DFT results

* rock-salt BaS: PBE+D3(BJ)+SOC mean electron mass 0.43 electron masses
* rock-salt CaS in Fm-3m: LDA (remark: without LO-TO splitting) top optical phonon 243 cm⁻¹ [expt.: highest zone-centre phonon = 229 cm⁻¹ (single crystal, infrared reflection)]
* ordered In0.5Sc0.5N in P3m1: PBEsol lowest optical phonon at the zone centre (negative if imaginary) 121.5 cm⁻¹, mean electronic relative permittivity 6.903, long-wavelength refractive index (mean over directions) 2.627
* L12 Al3Sc, pressurized to 10 GPa: LDA volume 14.9 Å³ per atom